Compound & Space group & Case & measured & Functional & Remark & Result \\
\hline
pseudomorphic Au overlayer on W(110) at 1 ML coverage & - & - & - & DFT (PBEsol) & the added element's arrangement is assumed & work function 5.05 eV \\
(0 0 1)-oriented orthorhombic Ni$_{2}$Si surface & Pnma & outer planes as cut: Ni/Si/Ni/Ni at depths of 0.0/0.6/1.0/1.9 Å, axes: 5.0 × 3.7 × 7.0 Å & Ni2Si (Pnma): work function = 4.9 eV & RPBE//rev-vdW-DF2 & not checked against measurements & work function 4.54 eV \\
Ge-alloyed Ru(0001), with a top-layer Ge fraction of 0.25 & - & - & - & r²SCAN+rVV10 & the slab's magnetism may be an artefact; the added element's arrangement is assumed & work function 4.82 eV \\
cubic RuAl & Pm-3m & (3 2 -1) facet, unreconstructed, vicinal to (110) & - & DFT (PBEsol) & not checked against measurements & work function 4.69 eV \\
(1 1 1)-oriented CoSi$_{2}$ surface & - & fluorite structure, unreconstructed, terrace ending in a whole Si-Co-Si layer & - & DFT (PBEsol) & not checked against measurements & work function 5.13 eV \\
(1 0 1)-oriented orthorhombic TiSi$_{2}$ surface & Fddd & axes: 4.8 × 8.3 × 8.5 Å & TiSi2 (Fddd): work function = 4.53 eV (photoemission in ultrahigh vacuum) & optB88-vdW//rev-vdW-DF2 & not checked against measurements & work function 4.43 eV \\
Ta & Im-3m & (5 4 -1) surface, unreconstructed, vicinal to (110) & - & LDA on rescaled PBEsol geometries & not checked against measurements & work function 4.64 eV \\
(10-12)-oriented hexagonal WAl$_{5}$ surface & P6$_{3}$22 & outer planes as cut: Al2/AlW/Al2/AlW at depths of 0.0/0.5/1.0/1.5 Å & - & r²SCAN+rVV10//rev-vdW-DF2 & not checked against measurements & work function 4.20 eV \\
Cu & Fm-3m & (13 11 -1) surface, unreconstructed, vicinal to (110) & - & DFT (PBEsol) & not checked against measurements & work function 4.47 eV \\
Al3Ti & I4/mmm & (101) surface, outer planes as cut: Al/Al/Al/Ti at depths of 0.0/0.9/1.8/2.6 Å, axes: 3.8 × 3.8 × 8.6 Å & - & RPBE//rev-vdW-DF2 & not checked against measurements & work function 4.47 eV \\
NiAl & Pm-3m & (401) surface, unreconstructed, vicinal to Al-ended (100), lowest-energy edge termination in PBEsol at midway chemical potentials, whose least coordinated atom is Al with 8 neighbours, with 0.5 fewer Al atoms per period than the crystal and its terraces would have & NiAl (Pm-3m): work function = 4.8 eV (single crystal, (110) face) & r²SCAN+rVV10 on rescaled PBEsol geometries & not checked against measurements & work function 4.24 eV \\
TiSi & Pnma & (001) surface, outer planes as cut: Si/Ti/Ti/Si at depths of 0.0/0.1/1.4/1.5 Å, axes: 6.5 × 3.6 × 5.0 Å & - & RPBE//rev-vdW-DF2 & not checked against measurements & work function 3.94 eV \\
(1 1 0)-oriented monoclinic CuAl surface & C2/m & outer planes as cut: Cu/Al/Cu/Cu at depths of 0.0/0.4/0.6/1.0 Å, axes: 12.1 × 4.1 × 6.9 Å & - & optB88-vdW//rev-vdW-DF2 & not checked against measurements & work function 4.58 eV \\
(1 1 2)-oriented NiSi$_{2}$ surface & - & fluorite structure, unreconstructed, terrace ending in a whole Si-Ni-Si layer, vicinal to (111), third lowest-energy edge termination in PBEsol at midway chemical potentials, whose least coordinated atom is Ni with 4 neighbours, with 1 fewer Si atom per period than the crystal and its terraces would have & - & LDA on rescaled PBEsol geometries & not checked against measurements & work function 4.69 eV \\
Ni2Al3 & P-3m1 & (10-10) surface, outer planes as cut: AlNi/AlNi/Al/AlNi at depths of 0.0/1.2/2.3/3.5 Å, axes: 4.0 × 4.0 × 4.9 Å & - & optB88-vdW//rev-vdW-DF2 & not checked against measurements & work function 4.54 eV \\
(1 1 1)-oriented tetragonal CuAl$_{2}$ surface & I4/mcm & outer planes as cut: Al/Cu2/Al/Al2 at depths of 0.0/0.2/0.4/1.0 Å, axes: 6.0 × 6.0 × 4.9 Å & - & RPBE//rev-vdW-DF2 & not checked against measurements & work function 4.06 eV \\
(1 0 1)-oriented tetragonal ZrAl$_{3}$ surface & I4/mmm & outer planes as cut: Al/Zr/Al/Zr at depths of 0.0/0.5/1.0/1.4 Å, axes: 4.0 × 4.0 × 17.3 Å & ZrAl3 (phase not stated): work function = 3.31 eV (1400 K, approximate) & r²SCAN+rVV10//rev-vdW-DF2 & not checked against measurements & work function 4.25 eV \\
(1 1 1)-oriented orthorhombic NiSi surface & Pnma & outer planes as cut: Ni/Si/Si/Ni at depths of 0.0/0.1/0.2/0.3 Å, axes: 5.2 × 3.4 × 5.6 Å & NiSi (Pnma): work function = 4.82 eV & r²SCAN+rVV10//rev-vdW-DF2 & not checked against measurements & work function 4.83 eV \\
(1 1 2)-oriented tetragonal WSi$_{2}$ surface & I4/mmm & outer planes as cut: Si/Si/W/Si at depths of 0.0/0.7/1.3/2.0 Å, axes: 3.2 × 3.2 × 7.9 Å & WSi2 (I4/mmm): work function = 4.62 eV & rev-vdW-DF2 & not checked against measurements & work function 4.70 eV \\
Ta-alloyed Ir(111), with a top-layer Ta fraction of 0.25 & - & - & - & r²SCAN+rVV10 & the added element's arrangement is assumed & work function 5.42 eV \\
Rh & Fm-3m & cleavage through a sheet of Si on Rh sites in the (111) plane, 4.0 Si per nm² or 1 per 4 primitive cells of the plane, neutral cell, cut between atomic planes 2.19 Å apart, with Si on the relaxed surface after cleaving & - & r2SCAN meta-GGA & - & work function (of the face with Si) 5.00 eV \\
NbSi2 & P6422 & (10-12) surface, outer planes as cut: NbSi/Si/Si/Si at depths of 0.0/0.4/0.8/0.9 Å & NbSi2 (P6222): work function = 4.19 eV (298 K) & RPBE//rev-vdW-DF2 & not checked against measurements; the surface reconstructs far from this termination & work function 3.87 eV \\
(3 1 2)-oriented cubic Mo surface & Im-3m & unreconstructed, vicinal to (211) & Mo (Im-3m): work function = 4.24 eV (average value) & r²SCAN+rVV10 on rescaled PBEsol geometries & not checked against measurements & work function 4.30 eV \\
Al & Fm-3m & (354) surface, unreconstructed, vicinal to (111) & Al (fcc, Fm-3m): work function = 4.2 eV (photoelectric) & DFT (PBEsol) & not checked against measurements & work function 4.17 eV \\